First-principles data

* Ba$_2$BiNbO$_6$ (Fm$\bar{3}$m): PBEsol computed lowest direct bandgap 2.178 eV [experiment: Ba2BiNbO6 (double perovskite, R-3): smallest direct gap = 3.24 eV (film, UV-vis transmission and reflection)]
* ordered Zn$_2$Sn$_{0.5}$Si$_{0.5}$O$_4$ (I$\bar{4}$), on the lattice of Zn4GeSiO8: SevenNet-0 (machine-learned potential) C$_{44}$ 33.92 GPa, VRH Poisson's ratio 0.398
* Zn$_2$InAlO$_5$ (P6$_3$/mmc): r2SCAN harmonic mean of the directional hole effective masses 1.314 m_e
* TiPt7Si5Ge3 (Pm), +2.25% uniaxial strain along [100]: LDA computed energy band gap 0.0 eV
* CrMoB$_8$ (C2/m): PBE electronic DOS in a window of about ±0.2 eV centered on the Fermi energy 0.107 states/eV per atom
* NiTi$_2$S$_2$Se$_2$ (Cm), -2% uniaxial strain along [100]: PET-OMat-S (machine-learned potential) atomic volume 17 Å3/atom
* 2H-YCuO$_2$, at 6 GPa: PBE volume change -4.697 %
* ordered KTa$_{0.5}$Nb$_{0.5}$O$_3$ (R3m), -1.5% biaxial strain in the (11-20) plane: r2SCAN atomic volume 13 Å3/atom
* TaReB4 (P-6m2): SevenNet-l3i5 (machine-learned potential) ΔE$_f$ -0.3 eV/atom
* Ga4Sb3Bi (P-43m): PET-OMAD-S (machine-learned potential) atomic volume 29 Å3/atom
* GeY2Sb2Te7 (P3m1), -1.5% biaxial strain in the (0001) plane: rev-vdW-DF2 E$_{strained}$ − E$_{unstrained}$ 3.348 meV per atom, direction-averaged in-plane stress σ$_{ip}$ (positive for tension) -1.130 GPa
* TiSi3O8 (Cmmm): PBEsol lowest zone-centre optic mode frequency (negative when imaginary) 141.7 cm^-1, average ε$_∞$ 4.578
* EuBe$_2$Si$_2$O$_7$ (Pmn2$_1$): PBE+U max. atomic spin moment m$_s$ 6.740 μ_B
* CdHg2Te3 (Imm2), -3% biaxial strain in the (010) plane, other dimensions held: PBEsol E$_{strained}$ − E$_{unstrained}$ 20.18 meV per atom, direction-averaged in-plane stress σ$_{ip}$ (positive for tension) -3.264 GPa
* luzonite-type Ga$_{0.75}$Al$_{0.25}$As, at 6 GPa: PBEsol computed lowest direct bandgap 1.227 eV [experiment: Ga0.75Al0.25As (alloy, F-43m): band gap = 1.81 eV (film, 300 K, direct, reflectivity)]
* aluminium fluoride (AlF$_3$) (Pm$\bar{3}$m), +1% biaxial strain in the (001) plane: WC CBM effective mass 0.59 m_e
* ordered PbTe$_{0.5}$S$_{0.5}$ (P4/mmm), +1.8% shear strain between [110] and [001]: HSE06 computed energy band gap 0.6 eV
* Fe2HfO4 (Fd-3m): PET-OMat-S (machine-learned potential) atomic volume 12 Å3/atom
* Cs₂RbInF₆ (Fm-3m, no. 225): MACE-MPA-0 (machine-learned potential) arithmetic mean of the Voigt and Reuss shear moduli 13.35 GPa, Young's modulus (Voigt–Reuss–Hill average) 34.69 GPa, C$_{11}$ 59.34 GPa, C$_{12}$ 13.59 GPa, C$_{44}$ 9.16 GPa, VRH Poisson's ratio 0.299
* yttrium orthoaluminate (YAlO$_3$) (R$\bar{3}$c): r2SCAN harmonic mean of the directional hole effective masses 0.959 m_e
* ordered Hf$_{1.5}$Zr$_{1.5}$Al$_3$C$_5$ (P3m1), +1.5% biaxial strain in the (11-20) plane: PET-OMAD-S (machine-learned potential) atomic volume 12 Å3/atom
* NbWN₂I₂ (Cm, no. 8): PBE+D3(BJ) unit-cell parameter a 11.94 Å, cell parameter along the b axis 3.256 Å, c 5.632 Å, density 8.558 g/cc, average nearest-neighbour interatomic distance 2.308 Å, conventional unit cell angle β 98.17 °
* Ga2AlB3N6 (Amm2), at 6 GPa: HSE06@PBE computed energy band gap 3.5 eV
* ordered MgS$_{0.75}$Te$_{0.25}$ (P3m1): AM05 harmonic mean of the directional hole effective masses 0.472 m_e
* IrCo2Ni (P4/mmm), at 12 GPa: PBE electronic DOS in a window of about ±0.2 eV centered on the Fermi energy 1.501 states/eV per atom, mean magnitude of the group velocity on the Fermi surface 2.636 10⁵ m/s, electron spin polarization in an energy window around E$_F$ -31.07 %, max. atomic spin moment m$_s$ 1.404 μ_B
* ordered AlAs$_{0.5}$Sb$_{0.5}$ (R3m): revPBE+D3(BJ) ΔE$_f$ -0.1 eV/atom
* β-silicon nitride, -2.4% biaxial strain in the (0001) plane: PBEsol unit-cell parameter a 7.442 Å, c 2.945 Å, density 3.299 g/cc, average nearest-neighbour interatomic distance 1.709 Å, smallest first-neighbour distance of nitrogen 1.704 Å, d$_{max}$ from N to its first coordination shell 1.729 Å [experiment: unstrained Si3N4 (P63/m): density = 3.2 g/cm³ (ceramic, hot-pressed, >95% Si3N4); unstrained Si3N4 (β, P63/m): a = 7.586, c = 2.902 Å]
* ordered HgSe$_{0.5}$Te$_{0.5}$ (R3m): PBE unit-cell parameter a 4.571 Å, c 22.36 Å, density 7.484 g/cc, average nearest-neighbour interatomic distance 2.752 Å
* InAl$_2$N$_3$ (P3m1), -4.5% biaxial strain in the (0001) plane: GW (G0W0 from PBE) computed lowest direct bandgap 1.836 eV
* ordered In$_{0.25}$Al$_{0.75}$P$_{0.5}$As$_{0.5}$ (Pmm2), +3% biaxial strain in the (010) plane: MACE-MPA-0 (machine-learned potential) atomic volume 24 Å3/atom
* lanthanum lutetium oxide (LaLuO$_3$) (P3m1), -0.8% biaxial strain in the (0001) plane: SevenNet-0 (machine-learned potential) atomic volume 15 Å3/atom
* La$_2$Sb (I4/mmm), +1% biaxial strain in the (001) plane: PBE electronic DOS in a window of about ±0.2 eV centered on the Fermi energy 1.391 states/eV per atom, E$_{strained}$ − E$_{unstrained}$ 1.848 meV per atom, direction-averaged in-plane stress σ$_{ip}$ (positive for tension) 0.864 GPa